First-principles data

Q: What does PBE+D3 give for In2GaAl3N6 (Cm)?
A: The calculated largest energy gap near the Fermi level is 1.633 eV and the calculated energy gap between occupied and unoccupied states is 1.633 eV.

Q: What does PBE give for the (010) surface of CdZn2Se3 (Imm2) (12.5 Å film)?
A: The ionization potential is 5.7 eV.

Experiment gives InAs0.50Sb0.50 (alloy, zinc blende, F-43m) a band gap of 0.11 eV (film, 5 K, magneto-infrared transmission).
Task: estimate the PBEsol result for the (11-20) surface of In2AsSb (P3m1) (8.9 Å film).
Answer: calculated electronic band gap 1.0 eV

Measurements on SnO (P4/nmm) find an electron affinity of 3.8 eV (printed film about 4 nm thick, UPS).
Task: estimate the rVV10 result for a sheet of SnO (Pmn21) (3 layers).
Answer: electron affinity (EA) 3.3 eV

Task: estimate the PBE result for a (110)-oriented film of NiZn (thickness ~8 Å, Fe replacing the outermost Zn atoms).
Answer: DOS within ~0.2 eV of EF 0.710 states/eV per atom, electron spin polarization in an energy window around EF -43.79 % and largest local spin magnetic moment μ_spin 3.063 μB

Q: What does PBEsol give for a (010)-oriented surface of In3AuSn (Cm, no. 8) (slab thickness = 5.2 Å)?
A: The E_surf is 0.6 J/m2.

Task: estimate the PET-OMAD-S (machine-learned potential) result for Zr3SnO8 (R-3, no. 148) (remark: doubtful: the cell and its end members may not have kept one structure).
Answer: ΔE_mix vs. Pa-3 SnO2 and Pa-3 ZrO2 87.81 meV atom⁻¹

Q: What does r²SCAN+D3(BJ) give for CaSbAsO6 (P312, no. 149)?
A: The conduction-band effective mass is 0.43 m_0.

Experimentally, Cd (hcp, P63/mmc) has a density of 8.69 g/cm³ (293 K).
Q: What does PBEsol give for Cd (Fm-3m)?
A: The unit cell dimension a is 4.361 Å, the crystallographic density Dx is 9.005 g cm⁻³, the mean NN distance is 3.083 Å and the shortest interatomic distance d_min is 3.083 Å.

Task: estimate the PBEsol result for a (010)-oriented surface of ordered Ga0.4Al0.6 (Immm, no. 71) (slab thickness = 10.3 Å).
Answer: mean NN distance 2.800 Å, slab thickness between the outermost nuclei 8.521 Å and shortest interatomic distance d_min 2.772 Å

Task: estimate the PBE result for Zr2MoRh3 (R-3m, no. 166) (remark: doubtful: the average over energy may be far from the value at the Fermi level itself, and can even change the other way).
Answer: DOS within ~0.4 eV of EF 0.935 states/eV per atom

Q: What does LDA give for an ultrathin sheet of ordered BiBrCl0.5I1.5 (remark: doubtful)?
A: The electron affinity (EA) is 4.4 eV.

Q: What does PBE give for MnHgSSe (P3m1, no. 156)?
A: The largest local spin magnetic moment μ_spin is 4.713 μB.

In experiments on Co (phase not stated), the mean surface energy is 2.282 J/m² (high temperature, printed temperature unit doubtful).
Task: estimate the MEAM (force field) result for a (111)-oriented surface of Co (Fd-3m, no. 227) (slab thickness = 5.6 Å).
Answer: E_surf 1.9 J/m2

When Na2IrO3 (C2/m) is measured, a = 5.43, b = 9.4, c = 5.61 Å (single crystal, single-crystal XRD, on the paper's own axes).
Q: What does PBE give for honeycomb Na2IrO3?
A: The unit cell dimension a is 5.540 Å, the lattice constant b is 9.571 Å, the c-axis length is 5.643 Å, the crystallographic density Dx is 6.742 g cm⁻³, the mean NN distance is 2.142 Å and the conventional-cell β is 109.5 deg.

Task: estimate the LDA result for the (100) surface of LiMnPO4 (I-4) (9.7 Å film).
Answer: ionization potential 5.7 eV